DFT results

MS2 predicts that Sc4TiN4 (space group I4/m, #87) has a calculated bandgap energy of 0.0 eV.

TPSSh predicts that MgTiRhTl (space group F-43m) has a calculated bandgap energy of 0.8 eV.

As measured, YCuTe2 (low-temperature trigonal, P-3m1) has a band gap of 0.6 eV (ceramic). PBEsol predicts that YCuTe2 (space group P2/m) has a calculated bandgap energy of 0.0 eV.

HSE12s gives TiPtAg (space group P4/nmm, #129) a calculated bandgap energy of 0.0 eV.

PBEsol+U gives YVS4 (space group I41/a, #88) a calculated bandgap energy of 0.7 eV.

r2SCAN predicts that KNa2Au3SbAs (space group R3m, #160) has a calculated bandgap energy of 0.3 eV.

When unstrained NbC (Fm-3m) is measured, the band gap is 0 eV (a metal, no gap). HSE06 gives rock-salt NbC (space group Fm-3m) (+1% biaxial strain in the (110) plane) a calculated bandgap energy of 0.0 eV.

HSE06 gives La2GaTe (space group R-3m, #166) a calculated bandgap energy of 0.0 eV.

HSE06 gives LiScTe2 (space group P-3m1) a calculated bandgap energy of 1.2 eV.

As measured, unstrained SiC (α (hexagonal), P63mc) has a band gap of 3.0 eV. r²SCANh predicts that SiC (space group P42/mnm) (-1.6% biaxial strain in the (001) plane) has a calculated bandgap energy of 3.0 eV.

HISS predicts that NbPtZn (space group P-6m2, #187) has a calculated bandgap energy of 0.0 eV.

HISS gives LaPdGaSi (space group R3m, #160) a calculated bandgap energy of 0.0 eV.

HISS predicts that Y6Ge3Se2S (space group C2/m, #12) has a calculated bandgap energy of 0.0 eV.

HSE06 predicts that Ti3N (space group R-3c, #167) has a calculated bandgap energy of 0.0 eV.

HISS predicts that CoCuAl (space group I4mm, #107) (-3.6% [110] uniaxial strain, lateral dimensions fixed) has a calculated bandgap energy of 0.0 eV.

PBEsol predicts that CaRh2TlGe (space group I4mm, #107) (P = 5 GPa) has a calculated bandgap energy of 0.0 eV.

HSE06+D3(BJ) predicts that TiPtSSe3 (space group Pm, #6) (biaxial ε∥ = -0.75%, (100) plane) has a calculated bandgap energy of 0.3 eV.

PBEsol gives Si3CO8 (space group C2) a calculated bandgap energy of 5.8 eV.

AM05 gives MgMnPt2 (space group Pmmm, #47) ([110] axis strained uniaxially by +0.75%) a calculated bandgap energy of 0.0 eV.

MN12-SX predicts that Ag6N2O6SeS (space group R3, #146) has a calculated bandgap energy of 2.3 eV.

BLYP gives Ti2Ag2C (space group R-3m, #166) a calculated bandgap energy of 0.0 eV.

HSE06+D3(BJ) predicts that InSbS4 (space group P2/m, #10) has a calculated bandgap energy of 1.2 eV.

revTPSS predicts that TiNb3 (space group P4/mmm, #123) has a calculated bandgap energy of 0.0 eV.

r2SCAN predicts that Si2GeSn (space group R3m) has a calculated bandgap energy of 0.2 eV.